First-principles data

DFT (PBE) run on MoAg (space group Cmmm), -2.4% biaxial strain in the (100) plane finished: V/N = 16.3 Å3/atom
SevenNet-l3i5 (machine-learned potential) run on NiAs-type NiTe (space group P63/mmc) finished: V/N = 18.5 Å3/atom; vs measured: volume = 18.15 Å³/atom (diffraction)
PET-OMat-S (machine-learned potential) run on Y6ScInN8 (space group C2/m), +1.5% uniaxial strain along [001] finished: V/N = 14.2 Å3/atom
MACE-MPA-0 (machine-learned potential) run on GaN5Sr6 (space group P6_3/mcm) finished: V/N = 21.3 Å3/atom; vs measured: volume = 20.85 Å³/atom (173 K, diffraction)
MACE-MPA-0+D3(BJ) (machine-learned potential) run on beta-N4Si3 (space group P6_3/m), +1.2% biaxial strain in the (0001) plane finished: V/N = 10.6 Å3/atom; vs measured: unstrained N4Si3 (P63/m): volume = 10.42 Å³/atom (diffraction)
SevenNet-0 (machine-learned potential) run on Ga2HfO6Sr (space group R32) finished: V/N = 11.5 Å3/atom
r2SCAN meta-GGA run on HgPb4Rh (space group I422) finished: V/N = 25.5 Å3/atom
MACE-MPA-0 (machine-learned potential) run on NiSi2Zr (space group Pmn2_1), -0.5% biaxial strain in the (010) plane finished: V/N = 14.2 Å3/atom
rev-vdW-DF2 run on MgO4Pb3 (space group I4mm) finished: V/N = 19.5 Å3/atom
r2SCAN+D3(BJ) run on cubic perovskite Br3CsPb finished: V/N = 41.0 Å3/atom; vs measured: volume = 40.45 Å³/atom (diffraction)
DFT (PBEsol) run on L12 Fe3Pt (space group Pm-3m) finished: V/N = 12.4 Å3/atom; vs measured: volume = 12.97 Å³/atom (diffraction)
rVV10 run on FeTe4Ti (space group P2/m), -2% biaxial strain in the (100) plane finished: V/N = 26.0 Å3/atom
DFT (PBEsol) run on CNbW (space group P4/nmm) finished: V/N = 12.9 Å3/atom
PET-OMat-S (machine-learned potential) run on Ag12SbSn3 (space group Pmm2), +0.8% uniaxial strain along [001] finished: V/N = 19.6 Å3/atom
optB86b-vdW run on S5TaV (space group P2_1/m) finished: V/N = 26.0 Å3/atom
DFT (PBE) run on bcc W, +0.75% biaxial strain in the (110) plane finished: V/N = 16.3 Å3/atom; vs measured: unstrained W (Im-3m): volume = 15.85 Å³/atom (diffraction)
r2SCAN+SOC run on ordered Zr0.75Hf0.25O2 (space group P4/mmm) finished: V/N = 10.9 Å3/atom
DFT-LDA run on rocksalt MgTe, started as rocksalt finished: V/N = 25.5 Å3/atom; vs measured: MgTe (P63mc): volume = 33.00 Å³/atom (diffraction)
PBE+D3 run on MgN2Si (space group R3m) finished: V/N = 11.0 Å3/atom
WC run on Co2Ni3Si10 (space group I4/mmm), at 6 GPa finished: V/N = 12.4 Å3/atom
MACE-MPA-0 (machine-learned potential) run on AlGeOSc (space group R-3m) (remark: doubtful: it relaxed to a cell whose proportions differ from the given one's by over 8%) finished: V/N = 16.5 Å3/atom
r2SCAN meta-GGA run on Ag6SnZn (space group Pmm2), at 2.5 GPa finished: V/N = 17.3 Å3/atom
DFT (PBE) run on SiTi (space group Cmmm) finished: V/N = 14.6 Å3/atom
PET-OMat-S (machine-learned potential) run on SrRu2As2 (space group I4/mmm) finished: V/N = 20.2 Å3/atom